We ran PBEsol on orthorhombic Mn1 Pd2 (space group Pnma, #62) (-2% biaxial strain in the (001) plane) and found that its average DOS within approximately ±0.4 eV of the Fermi level is 0.591 states/eV per atom, its largest local spin magnetic moment μ$_{spin}$ is 3.672 μ_B, its strain energy is 11.37 meV/atom and its half-trace of the in-plane stress tensor (compression negative) is -6.458 GPa. In experiments on unstrained Mn1 Pd2 (orthorhombic, Pnma), the ordered moment is 4 μB (powder, for Mn, sample with 32 at% Mn, neutron diffraction).
We ran PBEsol on rhombohedral Ag1 Co2 Ni2 (space group R$\bar{3}$m, #166) and found that its density is 9.662 g/cc, its average nearest-neighbor distance is 2.441 Å, its a-axis length is 2.555 Å, its unit-cell edge length c is 31.29 Å and its ⟨d$_{NN}$⟩ (Ag site, 12-fold coordination) is 2.648 Å.
When cubic Pd1 Ru1 (space group Pm$\bar{3}$m, #221) is calculated with r2SCAN, the average DOS within approximately ±0.2 eV of the Fermi level is 1.024 states/eV per atom, the ⟨v$_{F}$⟩ is 5.133 10⁵ m/s and the ΔE relative to P4/mmm is 254.5 meV/atom.
When anti-Ruddlesden-Popper Ca$_{4}$P$_{2}$O (+3.38% shear strain between [001] and [110]) is calculated with PBEsol, the strain energy is 3.093 meV/atom and the shear component of the stress tensor is 1.383 GPa.
We ran GW (G0W0@PBE) on 2H-WSe2 (space group P63/mmc) (remark: doubtful) and found that its calculated minimum vertical band gap is 2.241 eV. When it is measured, the smallest direct gap is 1.73 eV (2H).
We ran PBEsol on tetragonal Ge1 O8 Zr3 (space group P$\bar{4}$m2, #115) and found that its density is 6.031 g/cc, its average nearest-neighbor distance is 2.013 Å, its a-axis length is 3.522 Å, its unit-cell edge length c is 10.53 Å and its ⟨d$_{NN}$⟩ (Ge site, 4-fold coordination) is 1.969 Å.
We ran PBEsol on orthorhombic K1 O6 Rb1 Ta2 (space group Amm2, #38) (remark: doubtful) and found that its hole effective mass (harmonic mean over directions) is 1.417 m_e.
We ran SCAN on cubic As3 Ga4 P1 (space group P$\bar{4}$3m, #215) and found that its atomic volume is 22 Å^3/atom.
When trigonal Al1 Ge2 S5 Sb1 (space group P3m1, #156) is calculated with rev-vdW-DF2, the atomic volume is 21 Å^3/atom.
When monoclinic Ge4 Se1 Sn4 Te7 (space group Cm, #8) is calculated with mBJ, the calculated band gap E$_{g}$ is 0.5 eV.
When orthorhombic La1 Na1 O6 Sn2 (space group Pmm2, #25) is calculated with MACE-MPA-0 (machine-learned potential), the G$_{H}$ is 71.43 GPa, the Hill-averaged Young's modulus is 184.0 GPa, the VRH Poisson's ratio is 0.288, the longitudinal wave velocity of the polycrystalline aggregate is 6.306 km/s, the isotropic aggregate V$_{S}$ is 3.439 km/s and the elastic-constant Debye temperature T$_{D}$ is 478.2 K.
We ran LDA on tetragonal Ge4 Pb1 Si2 Sn1 (space group I$\bar{4}$, #82) (-1% biaxial strain in the (001) plane) and found that its atomic volume is 24 Å^3/atom.
We ran revPBE on cubic Ag1 Au1 Zn2 (space group Fm$\bar{3}$m, #225) and found that its ΔE$_{f}$ is -0.2 eV atom⁻¹.
We ran optB86b-vdW on Ta2O4S (space group C2/m) (at 3 GPa) and found that its calculated band gap E$_{g}$ is 0.0 eV.
When alpha-TiNBr (space group Pmmn, #59) (+0.75% biaxial strain in the (001) plane) is calculated with LDA+U (remark: doubtful), the electron effective mass m* is 0.41 m_e.
We ran PBEsol on YBi2O4Cl (space group P4/mmm) (+2.25% biaxial strain in the (110) plane, other dimensions held) (remark: without LO-TO splitting) and found that its ω$_{max}$(Γ) is 519 cm⁻¹.
When trigonal O2 Ti1 (space group P3$_{1}$21, #152) (+1% uniaxial strain along [11-20]) is calculated with GFN1-xTB (tight binding), the electron effective mass m* is 1.99 m_e. In the lab, unstrained O2 Ti1 (anatase, I41/amd) shows an electron mass of 1 m_e (smallest effective mass, slightly oxygen-deficient).
When rhombohedral Bi2 Te3 (space group R$\bar{3}$m, #166) is calculated with PBE+D3(BJ), the calculated band gap E$_{g}$ is 0.2 eV. Experiment gives Bi2 Te3 (R-3m) a band gap of 0.15 eV (rhombohedral tetradymite, spectroscopy).
When tetragonal B2 S2 Te1 (space group I4$_{1}$md, #109) (-2.4% uniaxial strain along [110]) is calculated with HSE06, the calculated minimum vertical band gap is 2.598 eV.
When cubic Hf1 O6 Pb2 Zr1 (space group Fm$\bar{3}$m, #225) is calculated with LDA (remark: doubtful), the hole effective mass (harmonic mean over directions) is 1.638 m_e.
We ran CHGNet 0.3.0 (machine-learned potential) on orthorhombic Nb1 O8 V3 (space group Cmmm, #65) and found that its atomic volume is 11 Å^3/atom.
We ran PW91 on Co (space group Fm-3m) (+0.5% uniaxial strain along [111]) and found that its net magnetization is 1.7 μB per atom. Experiment gives unstrained Co (fcc, Fm-3m) a saturation moment per atom of 1.7 μB (approximate value).
We ran PBE+D3(BJ) on tetragonal As2 O1 Te2 (space group P4/nmm, #129) (at 2 GPa) and found that its a-axis length is 3.845 Å, its unit-cell edge length c is 14.35 Å, its density is 6.592 g/cc, its average nearest-neighbor distance is 2.475 Å, its shortest O–X distance (X in the first shell) is 2.205 Å and its largest O–ligand distance in the first coordination shell is 2.205 Å.
We ran GW (G0W0@PBE) on scheelite-type NaO$_{4}$I (space group I4$_{1}$/a, #88) and found that its calculated band gap E$_{g}$ is 4.3 eV.
When orthorhombic Al2 B1 Ga1 Sb4 (space group Pmm2, #25) is calculated with GW (G0W0@PBE), the calculated band gap E$_{g}$ is 0.6 eV.
When monoclinic Ge1 Si1 (space group Cm, #8) is calculated with PET-OMat-S (machine-learned potential), the lowest optical phonon frequency at Γ (imaginary shown as negative) is 60.87 cm⁻¹.
When tetragonal O2 Se1 Sr3 (space group I4/mmm, #139) is calculated with MACE-MPA-0 (machine-learned potential) (remark: without LO-TO splitting), the ω$_{max}$(Γ) is 341 cm⁻¹.
We ran rigid-ion Morse (force field) on rhombohedral BaTiO$_{3}$ (+1.6% biaxial strain in the (10-10) plane, other dimensions held) (remark: without LO-TO splitting) and found that its ω$_{max}$(Γ) is 626 cm⁻¹. Measurements on unstrained BaTiO3 (R3m) find a highest zone-centre phonon of 522 cm⁻¹ (single crystal, Raman scattering).
When monoclinic Ir1 Os1 S4 (space group P2/m, #10) is calculated with r2SCAN (remark: doubtful: it includes the strain energy of another functional's geometry), the ΔE$_{f}$ is -0.2 eV atom⁻¹.
When hexagonal N1 Zr1 (space group P6$_{3}$/mmc, #194) is calculated with SCAN (remark: doubtful), the ⟨v$_{F}$⟩ is 4.680 10⁵ m/s.
When cubic Cs2 Ge1 I6 (space group Fm$\bar{3}$m, #225) (-3.6% uniaxial strain along [110]) is calculated with r2SCAN, the atomic volume is 43 Å^3/atom.
We ran PBEsol on tetragonal Ba2 Fe1 Mn1 O6 (space group P4/mmm, #123) (+1% biaxial strain in the (001) plane) and found that its a-axis length is 3.926 Å, its unit-cell edge length c is 7.713 Å, its density is 6.726 g/cc, its average nearest-neighbor distance is 2.103 Å, its shortest Ba–X distance (X in the first shell) is 2.751 Å and its largest Ba–ligand distance in the first coordination shell is 2.776 Å.